First-principles data

Crystal, Symmetry, System, Method, Remark, Result, experiment
copper thiophosphate, "Pmn2_1, #31", -, DFT (r2SCAN), -, theoretical electronic band gap 1.4 eV, -
body-centered cubic molybdenum, -, +1.2% uniaxial strain parallel to [111], DFT (LDA), -, "N(E) within ~0.2 eV of EF 0.622 states/eV per atom; mean Fermi velocity ⟨vF⟩ 8.188 10⁵ m/s; strain-induced change in total energy 1.755 meV atom⁻¹; uniaxial stress (+ tensile, − compressive) 3.135 GPa", -
TaNbC2, R-3m, +1.2% biaxial strain in the (0001) plane, DFT-PBE, -, N(E) within ~0.2 eV of EF 0.356 states/eV per atom; mean Fermi velocity ⟨vF⟩ 7.129 10⁵ m/s; strain-induced change in total energy 5.903 meV atom⁻¹; mean biaxial stress (tension positive) 6.937 GPa, -
VBiO3, "R3m, #160", -, SevenNet-0 (machine-learned potential), -, V/N 13 Å³ per atom, -
WNbCO, "Pmma, #51", -, DFT-PBEsol, -, V/N 11 Å³ per atom, -
TlCr2V2O10, "C2/m, #12", -, PBE+U, -, maximum site-projected spin moment 1.950 μ_B, -
baddeleyite-type hafnium oxide, -, biaxially strained by +1.5% in the (001) plane, vdW-DF-cx, doubtful, directionally averaged hole effective mass (harmonic mean) 2.401 m_e, -
VHfTaSe6, P3m1, -, PBE+D3(BJ), -, V/N 21 Å³ per atom, -
Ruddlesden-Popper barium orthoplumbate, "I4/mmm, #139", -, optB88-vdW, -, V/N 19 Å³ per atom, volume 17.53 Å³/atom (diffraction)
Al4Cd, "R-3m, #166", +1% uniaxial strain parallel to [11-20], SevenNet-l3i5 (machine-learned potential), -, "strain-induced change in total energy 0.232 meV atom⁻¹; uniaxial stress (+ tensile, − compressive) 0.390 GPa", -
ScYN2, "P4/mmm, #123", -, DFT-PBEsol, without LO-TO splitting, highest Γ-point phonon frequency 525 cm-1, -
cobalt hexafluorozirconate, "Fm-3m, #225", fixed CrZrF6 cell, DFT-PBE, -, ⟨dNN⟩ 2.048 Å; mean bond length between the Co site and its 6 nearest neighbours 2.082 Å, -
Ga2AsCl, "Pmn2_1, #31", -, DFT-PBEsol, without LO-TO splitting, highest Γ-point phonon frequency 291 cm-1, -
boron nitride, "Fmm2, #42", "uniaxial ε_[010] = +2%, ε⊥ = 0", GFN1-xTB (tight binding), -, minimum optical phonon frequency ω_min at the Γ point (imaginary modes negative) 636.3 cm-1, -
face-centered cubic aluminum, -, initial symmetry I4/mmm, revPBE+D3(BJ), -, V/N 15 Å³ per atom, volume 16.60 Å³/atom (diffraction)
PtLa2O4, "I4/mmm, #139", -, DFT-PBEsol, -, V/N 15 Å³ per atom, -